Calculated properties

* ZrVCu$_2$Ge$_4$ (zirconium vanadium copper germanide) (space group #99): DFT (r2SCAN) a-axis lattice constant 3.691 Å, c lattice constant 8.934 Å
* KNa$_2$Au$_3$As$_2$ (potassium sodium gold arsenide) (space group #166): DFT (r2SCAN) a-axis lattice constant 5.829 Å, c lattice constant 19.59 Å
* ZnSnAsSb (space group #9): DFT-PBEsol a-axis lattice constant 8.562 Å, b 8.563 Å, c lattice constant 7.408 Å, ρ$_{calc}$ 5.692 g cm⁻³, mean NN distance 2.538 Å, angle between the a and c axes of the conventional cell 125.1 deg
* PbGe$_2$Br$_6$, sheet: DFT-PBEsol a-axis lattice constant 4.081 Å, b 21.41 Å, height difference Δz between the highest and lowest atoms 3.415 Å
* beta′-Mg$_9$Si$_5$, Li$_\text{Mg}$ (4-fold site), 1 of 18 replaced: DFT (r2SCAN) a-axis lattice constant 7.165 Å, c lattice constant 12.12 Å, mean distance between the dopant and its 4 nearest neighbours 2.740 Å, ΔV/V (per-atom volumes) -0.780 %
* spinel FeV$_2$O$_4$, Ti$_\text{V}$, 1 of 8 replaced: DFT-PBEsol a-axis lattice constant 8.303 Å, mean distance between the dopant and its 6 nearest neighbours 2.011 Å, ΔV/V (per-atom volumes) 0.470 %
* SnSi$_3$C$_2$Ge$_2$ (space group #5), Sb$_\text{Si}$ (site 1 of 2), 1 of 18 replaced: DFT (r2SCAN) a-axis lattice constant 11.09 Å, b 5.109 Å, c lattice constant 5.216 Å, mean distance between the dopant and its 2 nearest neighbours 2.191 Å, ΔV/V (per-atom volumes) 1.607 %
* orthorhombic Cu$_2$ZnSiSe$_4$, Nb$_\text{Si}$, 1 of 4 replaced: DFT (r2SCAN) a-axis lattice constant 7.820 Å, b 6.783 Å, c lattice constant 6.481 Å, mean distance between the dopant and its 4 nearest neighbours 2.475 Å, ΔV/V (per-atom volumes) 1.692 %
* Sr$_2$Ta$_5$O$_9$ (strontium tantalum oxide) (space group #123): DFT (r2SCAN) a-axis lattice constant 4.147 Å, c lattice constant 12.03 Å
* InGa$_4$Sb$_5$ (indium gallium antimonide) (space group #44): DFT (r2SCAN) a-axis lattice constant 4.397 Å, b 21.99 Å, c lattice constant 6.214 Å, ρ$_{calc}$ 5.540 g cm⁻³, mean NN distance 2.672 Å, minimum nearest-neighbour distance 2.656 Å
* intermetallic HfIr$_2$Zn (space group #225): DFT (r2SCAN) a-axis lattice constant 6.270 Å, ρ$_{calc}$ 16.93 g cm⁻³, mean NN distance 2.715 Å, minimum nearest-neighbour distance 2.715 Å
* InGaAs$_2$ (indium gallium arsenide) (space group #122), Ge$_\text{Ga}$, 25% Ge-doped: DFT (r2SCAN) a-axis lattice constant 5.954 Å, c lattice constant 11.74 Å, mean distance between the dopant and its 4 nearest neighbours 2.509 Å, ΔV/V (per-atom volumes) 2.178 %
* ε-Fe$_5$Al$_8$, Pd$_\text{Fe}$ (12-fold site), 1 of 10 replaced: DFT (r2SCAN) a-axis lattice constant 8.826 Å, mean distance between the dopant and its 12 nearest neighbours 2.676 Å, ΔV/V (per-atom volumes) 1.732 %
* CaYNi2As2 (space group P63/mmc), Mn substituting for Ni, 1 in 12: DFT (r2SCAN) a-axis lattice constant 4.042 Å, c lattice constant 16.05 Å, mean distance between the dopant and its 3 nearest neighbours 2.396 Å, ΔV/V (per-atom volumes) 0.911 %
* double perovskite MgLa$_2$GeO$_6$, As$_\text{O}$, 1 of 18 replaced: DFT (r2SCAN) a-axis lattice constant 5.579 Å, c lattice constant 14.28 Å, mean distance between the dopant and its 2 nearest neighbours 2.508 Å, ΔV/V (per-atom volumes) 8.544 %
* InAl3As4 (space group I212121): DFT (r2SCAN) a-axis lattice constant 5.780 Å, b 5.782 Å, c lattice constant 23.10 Å
* Ca$_2$Al$_2$O$_5$ (calcium aluminum oxide) (space group #69): hybrid DFT (HSE06) a-axis lattice constant 7.447 Å, b 7.643 Å, c lattice constant 14.40 Å
* intermetallic V$_4$MnAl (space group #123): DFT (r2SCAN) a-axis lattice constant 2.971 Å, c lattice constant 8.855 Å, ρ$_{calc}$ 6.069 g cm⁻³, mean NN distance 2.549 Å, minimum nearest-neighbour distance 2.529 Å
* MgYGe (space group I4/mmm): DFT (r2SCAN) a-axis lattice constant 4.183 Å, c lattice constant 15.26 Å
* WMoS$_2$Te$_2$ (space group #164): r2SCAN+rVV10 a-axis lattice constant 3.335 Å, c lattice constant 26.85 Å
* B2 NiAl (space group Pm-3m), Ta substituting for Ni, 1 in 16: DFT (r2SCAN) a-axis lattice constant 2.894 Å, mean distance between the dopant and its 8 nearest neighbours 2.618 Å, ΔV/V (per-atom volumes) 3.223 %
* NbSnS$_2$Se$_2$ (space group #164), Fe$_\text{Sn}$, 1 of 4 replaced: r2SCAN+rVV10 a-axis lattice constant 3.561 Å, c lattice constant 11.83 Å, ΔV/V (per-atom volumes) -3.849 %
* SnGeSi4 (space group P3m1), P substituting for Si (site 6 of 8), 12.5% P: DFT (r2SCAN) a-axis lattice constant 3.972 Å, c lattice constant 19.82 Å, mean distance between the dopant and its 4 nearest neighbours 2.502 Å, ΔV/V (per-atom volumes) -0.958 %
* TaNb3As2P2 (space group P1), Ti substituting for Nb (next to 2 As and 4 P), 1 in 9: DFT (r2SCAN) a-axis lattice constant 3.382 Å, b 6.269 Å, c lattice constant 6.801 Å, mean distance between the dopant and its 6 nearest neighbours 2.560 Å, ΔV/V (per-atom volumes) -0.194 %
* Sc5ZrP6 (space group C2/m): DFT (r2SCAN) a-axis lattice constant 6.501 Å, b 11.26 Å, c lattice constant 6.501 Å, ρ$_{calc}$ 3.716 g cm⁻³, mean NN distance 2.652 Å, angle between the a and c axes of the conventional cell 109.5 deg
* ZrI2Cl (space group Ama2): r2SCAN+D3(BJ) a-axis lattice constant 6.340 Å, b 7.298 Å, c lattice constant 12.39 Å
* MoPt$_2$Si$_3$ (molybdenum platinum silicide) (space group #26): DFT (r2SCAN) a-axis lattice constant 3.491 Å, b 9.200 Å, c lattice constant 5.497 Å [observed: a = 3.484, b = 9.151, c = 5.482 Å (293 K, diffraction, on the paper's own axes)]
* monoclinic CaTiP₂O₈ (space group C2/m, no. 12), Ge-for-P substitution (Ge_P), 1/6 substitution: hybrid DFT (HSE06) a-axis lattice constant 8.165 Å, b 5.279 Å, c lattice constant 6.962 Å, mean distance between the dopant and its 4 nearest neighbours 1.744 Å, ΔV/V (per-atom volumes) 1.390 %
* BaMo$_3$Se$_3$ (barium molybdenum selenide) (space group #176): DFT (r2SCAN) a-axis lattice constant 9.035 Å, c lattice constant 4.505 Å, ρ$_{calc}$ 6.904 g cm⁻³, mean NN distance 2.760 Å, mean Mo–neighbor distance (10 nearest neighbors) 2.700 Å [observed: a = 9.07, c = 4.31 Å]
* intermetallic BaCaPtAl (space group #160): DFT (r2SCAN) a-axis lattice constant 4.357 Å, c lattice constant 24.65 Å
* intermetallic Y$_3$HfNi$_8$ (space group #160): DFT (r2SCAN) a-axis lattice constant 4.986 Å, c lattice constant 24.46 Å
* Cs2SnCl6 (space group P-3m1): hybrid DFT (HSE06) a-axis lattice constant 7.382 Å, c lattice constant 6.375 Å, ρ$_{calc}$ 3.296 g cm⁻³, mean NN distance 2.726 Å, minimum nearest-neighbour distance 2.448 Å